- In2Al2PSb3 (space group P-4m2): TPSS calculated smallest direct gap 0.562 eV
- triclinic C<sub>10</sub>H<sub>8</sub>ClP<sub>3</sub> (space group P-1): rVV10 calculated smallest direct gap 1.841 eV
- rhombohedral Fr<sub>3</sub>Rb<sub>2</sub>AgSbP (space group R3m): hybrid DFT (HSE06) calculated smallest direct gap 1.500 eV
- rhombohedral CH<sub>6</sub>BF<sub>4</sub>N<sub>3</sub> (space group R3m), under an applied pressure of 2 GPa: r²SCAN+D3(BJ) calculated smallest direct gap 6.271 eV; vs expt.: CH6BF4N3 (R3m) at ambient pressure: optical gap = 6.42 eV (UV transmission cut-off edge)